Within SCAN+rVV10, Sn substituting for In (site 4 of 6) in In3GaSe2S2 in P3m1 (1 in 18) (remark: doubtful: the moment doesn't fit the electron count, so bands are partly filled on this k-mesh) is found to have a total magnetic moment per cell of 0.782 μ_B and a maximum local spin moment of 0.143 μ_B.

A neutral H interstitial in Heusler NbCo2Al in Fm-3m (32-atom cell) was studied in r2SCAN meta-GGA, where its density of states within about 0.4 eV of the Fermi energy equals 0.197 states/eV per atom, its total magnetic moment per cell equals 17 μ_B and its maximum local spin moment equals 1.246 μ_B.

a (100)-oriented In₃PAs₂ surface in Imm2, orthorhombic (4.3 Å thick film) was studied in r2SCAN meta-GGA, where its ionization potential equals 5.42 eV.

Within r2SCAN meta-GGA, a (112̄0)-oriented BaZnGe surface in P6₃/mmc, hexagonal (8.8 Å thick film) is found to have an ionization potential of 3.00 eV.

a (100)-oriented NaCa₃Bi₂H surface in Immm, orthorhombic (11.5 Å thick film) was studied in r2SCAN+SOC, where its specific surface energy equals 0.88 J m⁻².

Sb substituting for Si in petedunnite (CaZnSi2O6) in C2/c (1 in 8) was studied in vdW-DF, where its total magnetic moment per cell equals 1 μ_B and its maximum local spin moment equals 0.314 μ_B.

SnHgSe2 in R3m was studied in SCAN0, where its calculated bandgap equals 1.55 eV.

Within HSE06 hybrid DFT, Zr₄GaSb in P4/mcc, tetragonal is found to have a density of states within about 0.4 eV of the Fermi energy of 0.496 states/eV per atom.

Within r2SCAN meta-GGA, MnHgSe2 in R-3m is found to have a magnetization M of 0.75 μB per atom.

Within vdW-DF3-opt1, a neutral Ru vacancy in LaRu2SiAs in I4mm (25-atom cell) is found to have a density of states within about 0.4 eV of the Fermi energy of 0.508 states/eV per atom.

Within SCAN+rVV10, a (112̄0)-oriented Li₂MgZnN₂ surface in R3m, rhombohedral (8.7 Å thick film) is found to have an ionization potential of 4.05 eV.

Neutral H at an interstitial site (Hᵢ) in Pd₄Au₂Ag in P1, triclinic (28-atom supercell) was studied in HSE06 hybrid DFT, where its density of states within about 0.4 eV of the Fermi energy equals 0.525 states/eV per atom.

a (110)-oriented HfTaW₂Si₂ surface in Fmm2, orthorhombic (4.4 Å thick film) was studied in HISS, where its calculated bandgap equals 0.00 eV.

Within HSE06 hybrid DFT, Mg₄Te₃S in Amm2, orthorhombic is found to have a calculated bandgap of 2.54 eV.

Sr₂MgAu₄Ge₃ in C222, orthorhombic was studied in r2SCAN meta-GGA, where its density of states within about 0.4 eV of the Fermi energy equals 0.383 states/eV per atom.

Ca2MgAsBi in Cmc21 was studied in r2SCAN meta-GGA, where its effective mass of electrons equals 0.34 mₑ.

Within PBEsol+D3(BJ), Na₃GaH₆ in Fm3̄m, cubic is found to have a volume per atom of 11.1 Å3/atom.

A Se-on-O substitution (Se_O) in lithium niobite (LiNbO₂) (25% Se-doped) was studied in PBEsol+DMFT, where its largest long-lived d-shell local moment in the paramagnetic state equals 0.000 μ_B and its largest instantaneous d-electron local moment equals 1.610 μ_B.

Within r2SCAN meta-GGA, a Ge-on-Sb substitution (Ge_Sb) in GaAl₃N₂Sb₂ in Cmm2, orthorhombic (1-in-8 replacement) is found to have a density of states within about 0.4 eV of the Fermi energy of 0.232 states/eV per atom.

Within mBEEF, neutral C at an interstitial site (Cᵢ) in Ca₂PtNi₃ in R3̄m, rhombohedral (24-atom supercell, elemental reference states) (remark: doubtful: it includes the strain energy of another functional's geometry) is found to have a defect formation enthalpy ΔHf of 0.25 eV.

Within DFT (PBEsol), a (101̄0)-oriented InSnBr₃ surface in R3̄, rhombohedral (8.9 Å thick film) is found to have a specific surface energy of 0.11 J m⁻².

Within SG4, a sheet of CoPt3Se8 in R-3m (1 layer) is found to have a density of states within about 0.2 eV of the Fermi energy of 0.823 states/eV per atom.

A (100)-oriented film of Ag₄Al₃ (~11 Å thick ({211} of the parent cubic lattice), outermost Ag replaced by Li) was studied in HSE06 hybrid DFT, where its calculated bandgap equals 0.00 eV.

Experiment gives undoped CsAgSe4 (P212121) a band gap of 1.63 eV (optical diffuse reflectance). A neutral Se vacancy (V_Se) (next to 1 Ag and 1 Se) in CsAgSe₄ in P2₁2₁2₁, orthorhombic (24-atom supercell) was studied in HSE06 hybrid DFT, where its calculated largest gap near EF equals 1.843 eV and its calculated occupied-unoccupied gap equals 1.843 eV.